Simulation summary

According to PBE, Sc₂GeSiO₇ (No. 8) (+1.6% biaxial strain in the (010) plane) has a mean atomic volume of 12 A^3/atom.

At the GFN1-xTB (tight binding) level, In₃As₂P (No. 156) shows a mean atomic volume of 28 A^3/atom.

Experimentally, NbAgK2S4 (Fddd) has a volume of 27.62 Å³/atom (diffraction). At the PBE level, NbAgK₂S₄ (No. 70) shows a mean atomic volume of 29 A^3/atom.

According to PET-OMAD-S (machine-learned potential), Sn3GeSi2N8 (Imm2) has a mean atomic volume of 11 A^3/atom.

In the lab, WS2 (R3m) shows a volume of 17.74 Å³/atom (diffraction). At the rev-vdW-DF2 level, rhombohedral WS₂ shows a mean atomic volume of 18 A^3/atom.

At the SevenNet-l3i5 (machine-learned potential) level, La₃Si₂ (No. 127) shows a mean atomic volume of 28 A^3/atom.

At the SevenNet-l3i5 (machine-learned potential) level, NbSnSi4Ge6 (C222) shows a mean atomic volume of 24 A^3/atom.

Experimentally, unstrained KAg3Se2 (C2/m) has a volume of 23.98 Å³/atom (diffraction). At the r²SCAN level, KAg3Se2 (C2/m) (+1.5% biaxial strain in the (010) plane) shows a mean atomic volume of 25 A^3/atom.